Ir2Co4AlGa5 (I4/mmm) was studied in r2SCAN, where its atomic volume equals 12 Å³ per atom.
Within HSE06, La4S4TeSe (C2/m) is found to have an atomic volume of 35 Å³ per atom.
Within r²SCANh, GaAl2N3 (I4/mmm) (at 10 GPa) is found to have an atomic volume of 8 Å³ per atom.
Within PET-OMat-S (machine-learned potential), GaAl3P3Sb (R3m) is found to have an atomic volume of 23 Å³ per atom.
vacancy-ordered double perovskite caesium titanium bromide was studied in PBEsol, where its atomic volume equals 33 Å³ per atom.
MgHfN2 (I41/amd) was studied in MACE-MPA-0 (machine-learned potential), where its atomic volume equals 11 Å³ per atom.
Within r²SCAN+SOC, Ti2CuAl9 (P-3m1) is found to have an atomic volume of 15 Å³ per atom.
K2Li2TiTe4 (C222) was studied in HSE06, where its atomic volume equals 34 Å³ per atom.
Within PBEsol, Hf2ZrGa3Al6 (Fmmm) (at 4 GPa) is found to have an atomic volume of 16 Å³ per atom.
Mg2GeSiP4 (I-4) was studied in PET-OMat-S (machine-learned potential), where its atomic volume equals 22 Å³ per atom.
Within r2SCAN, NbWGe (P-62m) is found to have an atomic volume of 16 Å³ per atom.
Within PBEsol, Mg2NbPd2Au (I4/mmm) is found to have an atomic volume of 16 Å³ per atom.
Within PBEsol, Cu2InAlS3Se (P1) is found to have an atomic volume of 20 Å³ per atom.
Within PBEsol, HfMoGe (Pnma) (-0.5% biaxial strain in the (010) plane) is found to have an atomic volume of 17 Å³ per atom.
Within TM, ScPtCd (I4mm) is found to have an atomic volume of 18 Å³ per atom.
Within PET-MAD-S 1.6 (machine-learned potential), K3RbMg4Bi4 (I4mm) is found to have an atomic volume of 34 Å³ per atom.
Ti3Ni2Ga (P4/mmm) was studied in r2SCAN, where its atomic volume equals 14 Å³ per atom.
Within PBEsol, Cu2ZnCl4 (P-42m) is found to have an atomic volume of 21 Å³ per atom.
Within PET-OMat-S (machine-learned potential), Zr2MoAu (Fm-3m) is found to have an atomic volume of 19 Å³ per atom.
Experiment gives MoP (P-6m2) a volume of 14.35 Å³/atom (diffraction). Within PBEsol, WC-type molybdenum monophosphide is found to have an atomic volume of 14 Å³ per atom.
In experiments on ZnTe (F-43m), the volume is 28.22 Å³/atom (diffraction). B1 zinc telluride was studied in LDA, where its atomic volume equals 22 Å³ per atom.
NaC2O2 (C2/m) was studied in PBEsol, where its atomic volume equals 13 Å³ per atom.
InGa2P2As (I-4m2) (at 0.5 GPa) was studied in GFN1-xTB (tight binding), where its atomic volume equals 23 Å³ per atom.
Within PET-OMAD-S+D3(BJ) (machine-learned potential), half-Heusler HfRhAs is found to have an atomic volume of 18 Å³ per atom.
PtPdSi4 (P4/mmm) was studied in PBEsol, where its atomic volume equals 16 Å³ per atom.
MgAuF4 (P21/c) was studied in SevenNet-l3i5 (machine-learned potential), where its atomic volume equals 14 Å³ per atom.
Measurements on InSb (F-43m) find a volume of 33.98 Å³/atom (diffraction). Within WC, zinc-blende InSb (F-43m) is found to have an atomic volume of 35 Å³ per atom.
Within rev-vdW-DF2, NbAl (P21/m) is found to have an atomic volume of 17 Å³ per atom.
Within mBEEF, InGa3P2As2 (R3m) is found to have an atomic volume of 23 Å³ per atom.
Measurements on unstrained MgSiO3 (R-3) find a volume of 8.75 Å³/atom (diffraction). akimotoite (magnesium metasilicate) (-0.75% uniaxial strain along [1-100]) was studied in PBEsol, where its atomic volume equals 9 Å³ per atom.
Within SevenNet-0+D3(BJ) (machine-learned potential), HgZn3Se2Te2 (P3m1) (+1.5% uniaxial strain along [11-20]) is found to have an atomic volume of 27 Å³ per atom.
Within r2SCAN, SnGeSi (C2/m) is found to have an atomic volume of 25 Å³ per atom.